We ran BEEF-vdW on ScTi2Pt9 (space group P4/mmm, tetragonal) and found that its N(E) within ~0.4 eV of EF is 0.441 states/eV per atom. We ran DFT (PBEsol) on V substituting for W in Nb5WC3 (space group P3m1) (1 in 4) and found that its substitutional energy is -0.43 eV. When the (101) surface of Ta5RhPt4 (space group P4/mmm) (11.1 Å film) is calculated with mBEEF, the work function is 4.64 eV. We ran MS0 on a neutral Vac(Te) center in InGa2Te4 (space group I-4, tetragonal) (35-atom cell, from the pure elements) (remark: doubtful: it includes the strain energy of another functional's geometry) and found that its E_f is -0.97 eV. When the (110) surface of NiAlP (space group F-43m) (7.7 Å film) is calculated with DFT-LDA, the work function is 4.59 eV. We ran HSE06 hybrid DFT on SrAlSi2 (space group P-3m1, trigonal) and found that its N(E) within ~0.4 eV of EF is 0.131 states/eV per atom, its modulus of rigidity (Hill average) is 42.08 GPa, its Young's modulus (Voigt–Reuss–Hill average) is 102.5 GPa, its single-crystal elastic constant C11 is 138.2 GPa, its single-crystal elastic constant C12 is 40.22 GPa and its single-crystal elastic constant C13 is 28.11 GPa. We ran r2SCAN meta-GGA on Ti4NbN4 (space group I4/m) and found that its atomic volume is 10.7 Å³ per atom. We ran HSE06 hybrid DFT on VMo2B2 (space group P4/mbm) (remark: doubtful: it includes the strain energy of another functional's geometry) and found that its formation energy per atom is -0.67 eV per atom. We ran vdW-DF3-opt1 on SrCo2N2 (space group I4/mcm) and found that its atomic volume is 14.7 Å³ per atom. We ran DFT-LDA on an In2AlN2P(010) slab (space group Imm2, orthorhombic) (5.0 Å film) and found that its computed band-gap energy is 0.00 eV. We ran r2SCAN meta-GGA on the (010) surface of CdHgZnSe3 (space group Cm) (10.5 Å film) and found that its computed band-gap energy is 1.35 eV. When Ga substituting for Al in LiAlTe2 (space group I-42d) (1 in 16) is calculated with DFT (PBEsol), the substitutional energy is 0.35 eV. When K2PuCl6 (space group C2/m) is calculated with DFT (PBEsol), the formation energy per atom is -1.92 eV per atom. When a Si(C) center in Y2CSe (space group P63/mmc, hexagonal) (1 in 8) is calculated with PET-MAD-S 1.6+D3(BJ) (machine-learned potential), the substitutional energy is 0.80 eV. We ran r²SCAN+D3(BJ)-ATM on the (001) surface of RuIrCu (space group P4/nmm) (10.8 Å film) and found that its work function is 5.23 eV. We ran PBEsol+DMFT on TaW2Mo (space group Fm-3m, cubic) and found that its largest persistent d-electron local moment in the paramagnet is 0.000 μ_B and its largest instantaneous d-shell moment m_inst is 1.731 μ_B. When the (10-10) surface of ZrRh3Zn2 (space group P-3m1) (3.8 Å film) is calculated with r2SCAN meta-GGA, the computed band-gap energy is 0.00 eV. We ran HISS on a (10-10)-oriented film of Ti3Ni3GeSi2 (about 10 Å thick (on the ordered crystal's own axes), with Sn for the outermost Si) and found that its computed band-gap energy is 0.00 eV. When a sheet of γ-InSe (space group R3m) (2 layers) is calculated with DFT-LDA, the computed band-gap energy is 0.91 eV. When InSe (R3m) is measured, the band gap is 1.55 eV (nanostructure, 4 layers, 300 K, Photoluminescence). We ran PBEsol+DMFT on a Co2PtNi2(001) slab (space group C2/m, monoclinic) (8.1 Å film) and found that its largest persistent d-electron local moment in the paramagnet is 1.854 μ_B and its largest instantaneous d-shell moment m_inst is 1.971 μ_B. We ran r2SCAN meta-GGA on BeCd3Te4 (space group P-43m) and found that its lattice parameter a is 6.330 Å. We ran r²SCAN+D3(BJ) on a neutral Vac(O) center in TaOCl2Br (space group C2/m, monoclinic) (30-atom cell, from the pure elements) and found that its E_f is 6.38 eV. We ran PBEsol+U on rubidium tetrafluoromanganate(II) (Rb2MnF4) (space group C2/m, monoclinic) and found that its highest spin moment of any atom is 4.616 μ_B. We ran HSE06 hybrid DFT on an YTaN2O(010) slab (space group Pmc21, orthorhombic) (18.4 Å film) and found that its computed lowest direct band-gap energy E_dir is 3.453 eV. When bulk YTaN2O (alloy, Pnma) is measured, the band gap is 2.1 eV (diffuse reflectance).